Computed values

InAs, (110) film, about 9 Å thick by WC → ionization potential (IP) 4.90 eV
Al2InNP2(11-20) in P3m1, thickness t = 7.5 Å by HSEsol → ionization potential (IP) 5.78 eV
MgCdTe2 in R3m, (11-20) surface, 9.3 Å film by r2SCAN+rVV10 → ionization potential (IP) 5.89 eV
AlN in F-43m, (110) surface, 9.3 Å film by PBE+D3 → ionization potential (IP) 5.61 eV [observed: AlN (P63mc): ionisation energy 9.5 eV (air-exposed epitaxial film, unchanged after sputter and anneal, synchrotron ARUPS)]
CaBr2, (001) film, about 11 Å thick, with Sr for the outermost Ca by DFT (PBE) → ionization potential (IP) 6.01 eV
SSe5Sn3 in Cm, 2D form, thickness of 2 layers by PBEsol+D3 (remark: doubtful) → ionization potential (IP) 5.84 eV
AgK2S4Ta(010) in Fddd, thickness t = 16.9 Å by DFT (PBE) → ionization potential (IP) 5.05 eV
Cd2SSe(11-20) in P3m1, thickness t = 6.4 Å by revPBE+D3(BJ) → ionization potential (IP) 5.85 eV
Al5As2P3(100) in Imm2, thickness t = 7.9 Å by PBE+D3(BJ) → ionization potential (IP) 5.48 eV
AlNbO4(010) in Pbcn, thickness t = 11.3 Å by r2SCAN meta-GGA → ionization potential (IP) 7.10 eV
HgZnSe2 in P3m1, (11-20) surface, 4.2 Å film by PBE+D3(BJ) → ionization potential (IP) 5.87 eV
HgS3Sb in P-1, 2D form, thickness of 2 layers by PBE+D3(BJ) → ionization potential (IP) 6.13 eV
AsGa2N(100) in Pmn2_1, thickness t = 3.6 Å by DFT (PBEsol) → ionization potential (IP) 5.53 eV
IK, slab model of the (001) surface, ~11 Å thick by HSE06@PBE → ionization potential (IP) 6.39 eV
Br4CaSr(11-20) in R-3m, thickness t = 7.8 Å by DFT (PBE) → ionization potential (IP) 5.65 eV
Bi3Ca2K5(100) in I4/mmm, thickness t = 11.3 Å by DFT (PBE) → ionization potential (IP) 2.61 eV
Ta2O5 in Pmmn, (010) surface, 19.5 Å film by RPBE → ionization potential (IP) 5.46 eV
S5TeW3, 2D form by DFT (PBEsol) (remark: doubtful) → ionization potential (IP) 5.79 eV
chalcopyrite CuInSe2(110) in I-42d, thickness t = 4.1 Å by DFT-LDA → ionization potential (IP) 5.62 eV [observed: CuInSe2 (I-42d): ionisation energy 5.65 eV (single crystal, (011) face, photoelectron spectroscopy)]
Sb2Se2Te in R-3m, 2D form, thickness of 2 layers by PBE+D3 → ionization potential (IP) 5.19 eV
GeAsSe in Pnna, sheet, 2 layers by HSE06@PBE → ionization potential (IP) 6.15 eV
AlGaN2(11-20) in P3m1, thickness t = 6.3 Å by vdW-DF → ionization potential (IP) 5.88 eV
HfO4Zr(001) in P2_1/c, thickness t = 10.7 Å by DFT (PBEsol) → ionization potential (IP) 6.59 eV
AlO3Y(100) in Pnma, thickness t = 5.3 Å by DFT-LDA → ionization potential (IP) 6.04 eV
Mg2SSe(11-20) in P3m1, thickness t = 10.4 Å by HSE06@PBE → ionization potential (IP) 6.94 eV
Mo2SSe6TeW2, 2D form by DFT (PBEsol) (remark: doubtful) → ionization potential (IP) 5.25 eV
Ga2SSe in P-3m1, 2D form, thickness of 2 layers by HSE06@PBE → ionization potential (IP) 6.07 eV
zinc-blende GeSi(110), H-passivated thin film, t = 5.9 Å by r2SCAN+rVV10 → ionization potential (IP) 4.85 eV
3R-MoS2 in R3m, 2D form, thickness of 2 layers by PBE+D3(BJ) (remark: doubtful) → ionization potential (IP) 5.32 eV [observed: MoS2 (2H monolayer, P63/mmc): ionisation energy 6.02 eV (monolayer, UPS)]
CSi5(100) in I-4m2, H-passivated thin film, t = 7.1 Å by DFT (PBEsol) → ionization potential (IP) 4.04 eV
Bi2S3Sb2Se3 in Cm, 2D form, 1 ML by PBE0@PBE (remark: doubtful) → ionization potential (IP) 6.48 eV
CdP2Sn(11-20) in P3m1, thickness t = 6.2 Å by WC → ionization potential (IP) 5.25 eV